Computed values

When ordered CsLaZn0.5Cd0.5Te3 [Amm2] is calculated with r²SCAN, the a-axis length is 12.27 Å, the b lattice parameter is 4.640 Å, the c is 17.03 Å, the volumetric mass density is 5.094 g/cm3 and the average nearest-neighbor distance ⟨dNN⟩ is 3.026 Å.
In experiments on Li2AgSn (F-43m), a = 6.552 Å (Li2EX series). We ran r²SCAN on Li2AgSn [F-43m] and found that its a-axis length is 6.545 Å, its volumetric mass density is 5.697 g/cm3 and its average nearest-neighbor distance ⟨dNN⟩ is 2.834 Å.